According to HSE06, orthorhombic LiRhSnO4 [Imma] has a calculated E_g (direct) of 3.40 eV.
According to HSE06, tetragonal K3Mg2F7 [I4/mmm] has a calculated E_g (direct) of 9.20 eV.
At the r2SCAN+U level, trigonal Pb2FeIF6 [P321] shows a calculated E_g (direct) of 1.62 eV.
According to r2SCANh, monoclinic Mg5CdS6 [Cm] has a calculated E_g (direct) of 4.12 eV, a ρ of 2.56 g/cc and an E_compound − E_competing phases of 27 meV per atom.
At the PBE level, orthorhombic SiNCl [Pca21] shows a calculated E_g (direct) of 5.19 eV.
At the r2SCAN+U level, monoclinic CsCoO2 [P21] shows a calculated E_g (direct) of 1.90 eV.
According to HSE06, Y2BiO3Br3 [C2/m] has a calculated E_g (direct) of 5.10 eV.
At the r2SCAN+rVV10 level, monoclinic Cs3FeS5 [C2/m] shows a calculated E_g (direct) of 0.91 eV.
According to r2SCAN, monoclinic Rb2KYF6 [P21/c] has a calculated E_g (direct) of 7.38 eV.
According to r2SCAN+D4, monoclinic NHCl4 [Cm] has a calculated E_g (direct) of 2.89 eV.
At the HSE06 level, cubic Li3VO4 [P-43m] shows a calculated E_g (direct) of 5.55 eV. When Li3VO4 (Pmn21) is measured, the optical gap is 3.87 eV (single crystal, UV-visible transmission edge).
At the HSE06 level, orthorhombic CsAuHg [Cmcm] shows a calculated E_g (direct) of 1.19 eV.
According to HSE06, cubic Rb2LiGaF6 [Fm-3m] has a calculated E_g (direct) of 8.97 eV.
At the r2SCANh level, Dion–Jacobson layered perovskite CsLaNb2O7 shows a calculated E_g (direct) of 3.17 eV, a ρ of 5.51 g/cc and an E_compound − E_competing phases of 8 meV per atom.
At the HSE06 level, β-PtI2 shows a calculated E_g (direct) of 2.01 eV.
At the r2SCAN level, tetragonal MnSnF4 [I41md] shows a calculated E_g (direct) of 3.27 eV.
According to HSE06, monoclinic Pr2Lu4O9 [Cm] (remark: 4f levels left out) has a calculated E_g (direct) of 5.02 eV.
At the r2SCAN+rVV10 level, orthorhombic TlCaI3 [Cmcm] shows a calculated E_g (direct) of 3.77 eV.
At the r2SCAN level, Na2SnS3 [Cc] shows a calculated E_g (direct) of 2.20 eV.
At the HSE06 level, rhombohedral KAgPbF6 [R3] shows a calculated E_g (direct) of 1.75 eV.
At the r2SCANh level, orthorhombic PbWO4 [Cmc21] shows a calculated E_g (direct) of 2.79 eV and a ρ of 9.12 g/cc. In experiments on PbWO4 (I41/a), the density is 8.46 g/cm³ (given as specific gravity). In experiments on PbWO4 (scheelite, I41/a), the band gap is 3.9 eV.
According to PBE0, tetragonal MgBeF4 [I41/amd] has a calculated E_g (direct) of 11.04 eV and a ρ of 3.11 g/cc.
At the HSE06 level, scheelite LiDyF4 (remark: 4f levels left out) shows a calculated E_g (direct) of 10.37 eV.
At the PBE level, trigonal Tl3GaCl5 [P321] shows a calculated E_g (direct) of 2.55 eV.
At the HSE06 level, tetragonal TlReO4 [I41/a] shows a calculated E_g (direct) of 3.82 eV.
At the HSE06 level, monoclinic In2ZrBr6 [P21/c] shows a calculated E_g (direct) of 2.60 eV.
At the PBE level, tetragonal CaSO4 [I-42m] shows a calculated E_g (direct) of 6.26 eV.
According to r2SCAN+rVV10, monoclinic Cs3As7 [P21/m] (spin-restricted) has a calculated E_g (direct) of 1.48 eV.
According to HSE06, cubic Cs2TlAsCl6 [Fm-3m] has a calculated E_g (direct) of 1.82 eV.
At the r2SCAN level, orthorhombic CsMoF4 [Immm] shows a calculated E_g (direct) of 2.61 eV.
At the HSE06 level, Sr2TeBr2 [P-3m1] shows a calculated E_g (direct) of 4.09 eV.
According to r2SCANh, hexagonal BaBi2O6 [P63/mcm] has a calculated E_g (direct) of 2.95 eV, a ρ of 6.95 g/cc and an E_compound − E_competing phases of -6 meV per atom. Measurements on BaBi2O6 (P-31m) find an optical gap of 2.6 eV (diffuse reflectance).